{"compound": "Ca4Al6WO16", "space_group": "I-43m", "method": "PBE0", "bulk modulus B_0 [GPa]": 89, "lab value": "Ca4Al6WO16 (sodalite type): bulk modulus = 59 GPa"}
{"compound": "monoclinic indium orthotantalate", "method": "revPBE+D3", "bulk modulus B_0 [GPa]": 171, "lab value": "bulk modulus = 179 GPa (powder, X-ray diffraction under pressure)"}
{"compound": "rhombohedral Na2Mg(CO3)2", "space_group": "R-3", "method": "r²SCAN+D3", "bulk modulus B_0 [GPa]": 81, "lab value": "bulk modulus = 68.6 GPa (single crystal, synchrotron single-crystal XRD in a diamond-anvil cell)"}
{"compound": "γ-copper monoiodide", "system": "using the r2SCAN-rVV10 relaxed structure", "method": "RPA", "bulk modulus B_0 [GPa]": 43, "lab value": "bulk modulus = 36.6 GPa (powder, high-pressure neutron diffraction)"}
{"compound": "thenardite-type cadmium orthosilicate", "method": "revTPSS, Reuss's bound, as under hydrostatic pressure", "bulk modulus B_0 [GPa]": 114, "lab value": "bulk modulus = 119.5 GPa (by diffraction, on a single crystal)"}
{"compound": "zircon-type terbium(III) phosphate", "method": "r²SCAN0", "bulk modulus B_0 [GPa]": 161}
{"compound": "cubic trinickel silicide (Ni3Si)", "space_group": "Pm-3m", "method": "vdW-DF2", "bulk modulus B_0 [GPa]": 168}
{"compound": "rock-salt NaCl", "space_group": "Fm-3m", "method": "vdW-DF3-opt2", "bulk modulus B_0 [GPa]": 28, "lab value": "bulk modulus = 25 GPa (halite)"}
{"compound": "CoSb3", "space_group": "Im-3", "method": "r²SCANh", "bulk modulus B_0 [GPa]": 95, "lab value": "bulk modulus = 84 GPa (skutterudite)"}
{"compound": "LaRu4P12", "space_group": "Im-3", "method": "vdW-DF3-opt2", "bulk modulus B_0 [GPa]": 168, "lab value": "bulk modulus = 172 GPa (powder, high-pressure synchrotron XRD)"}
{"compound": "perovskite NaOsO3", "method": "PBE0", "bulk modulus B_0 [GPa]": 171, "lab value": "bulk modulus = 152 GPa (orthorhombic perovskite, synchrotron XRD compression to 41 GPa)"}
{"compound": "tetragonal copper(II) metaarsenite (CuAs2O4)", "space_group": "P42/mbc", "method": "r²SCAN+D3, Reuss's bound, as under hydrostatic pressure", "bulk modulus B_0 [GPa]": 38}
{"compound": "chalcopyrite ZnSnP2", "space_group": "I-42d", "method": "r2SCAN meta-GGA", "bulk modulus B_0 [GPa]": 71, "lab value": "bulk modulus = 69.4 GPa (chalcopyrite, 298 K)"}
{"compound": "cubic wolfram (W)", "space_group": "Im-3m", "method": "vdW-DF3-opt2", "bulk modulus B_0 [GPa]": 318, "lab value": "bulk modulus = 311 GPa (293 K)"}
{"compound": "hcp Tc", "space_group": "P63/mmc", "method": "rVV10", "bulk modulus B_0 [GPa]": 287, "lab value": "bulk modulus = 281 GPa"}
{"compound": "A15 trivanadium silicide", "space_group": "Pm-3n", "method": "optB86b-vdW", "bulk modulus B_0 [GPa]": 204, "lab value": "bulk modulus = 177 GPa"}
{"compound": "trigonal calcium dihydroxide (Ca(OH)2)", "space_group": "P-3m1", "method": "r²SCANh", "bulk modulus B_0 [GPa]": 37, "lab value": "bulk modulus = 37.8 GPa (powder, static compression)"}
{"compound": "cubic ytterbium monoarsenide (YbAs)", "space_group": "Fm-3m", "method": "OFR2", "bulk modulus B_0 [GPa]": 66, "lab value": "bulk modulus = 85 GPa (295 K, synchrotron powder X-ray diffraction under pressure)"}
{"compound": "rutile (titanium(IV) oxide)", "method": "revPBE", "bulk modulus B_0 [GPa]": 194, "lab value": "bulk modulus = 216 GPa (rutile, isothermal)"}
{"compound": "brucite MDH", "method": "PBEsol, Reuss's bound, as under hydrostatic pressure", "bulk modulus B_0 [GPa]": 50, "lab value": "bulk modulus = 39.6 GPa (brucite (CdI2-type, trigonal), 300 K, synchrotron powder X-ray diffraction under pressure)"}
{"compound": "B2 TiCo", "space_group": "Pm-3m", "method": "optB86b-vdW", "bulk modulus B_0 [GPa]": 171, "lab value": "bulk modulus = 154 GPa"}
{"compound": "niobium iron antimonide half-Heusler", "method": "r²SCAN0", "bulk modulus B_0 [GPa]": 79}
{"compound": "rock-salt LiBr", "space_group": "Fm-3m", "method": "PET-OMAD, Reuss's bound at 300 K, on a structure that the potential relaxed and DFT didn't", "bulk modulus B_0 [GPa]": 22, "lab value": "bulk modulus = 23.56 GPa (rocksalt, 298 K, isothermal, from compiled elastic constants)"}
{"compound": "orthorhombic Re2P", "space_group": "Pnma", "method": "BEEF-vdW", "bulk modulus B_0 [GPa]": 295, "lab value": "bulk modulus = 304 GPa (powder)"}
{"compound": "tetragonal cerium(III) vanadate (CeVO4)", "space_group": "I41/amd", "method": "DFT-LDA", "bulk modulus B_0 [GPa]": 137, "lab value": "bulk modulus = 125 GPa (zircon, powder, 300 K, high-pressure synchrotron XRD)"}
{"compound": "tausonite (strontium titanium trioxide)", "method": "BLYP", "bulk modulus B_0 [GPa]": 161, "lab value": "bulk modulus = 174.1 GPa (perovskite, cubic, 298 K, adiabatic, from single-crystal elastic constants, ultrasonic pulse)"}
{"compound": "CdI2-type cobaltous bromide", "method": "vdW-DF-cx, Reuss's bound, as under hydrostatic pressure", "bulk modulus B_0 [GPa]": 20, "lab value": "bulk modulus = 24.9 GPa"}
{"compound": "tetragonal BaMn2P2", "space_group": "I4/mmm", "method": "PBE+U", "bulk modulus B_0 [GPa]": 48}
{"compound": "orthorhombic Be4Si2O7(OH)2", "space_group": "Cmc21", "method": "r²SCAN+D3, Reuss's bound, as under hydrostatic pressure", "bulk modulus B_0 [GPa]": 73, "lab value": "bulk modulus = 72 GPa (bertrandite, high-pressure X-ray diffraction)"}
{"compound": "orthorhombic barium manganese tetrafluoride (BaMnF4)", "space_group": "Cmc21", "method": "r²SCAN, Reuss's bound, as under hydrostatic pressure", "bulk modulus B_0 [GPa]": 54}
{"compound": "AlB2-type titanium diboride", "method": "HSE06+D3", "bulk modulus B_0 [GPa]": 293, "lab value": "bulk modulus = 247.5 GPa"}
{"compound": "hcp Sc", "space_group": "P63/mmc", "method": "PBEsol, Reuss's bound at 300 K, on the crystal relaxed again in that", "bulk modulus B_0 [GPa]": 55, "lab value": "bulk modulus = 56.9 GPa"}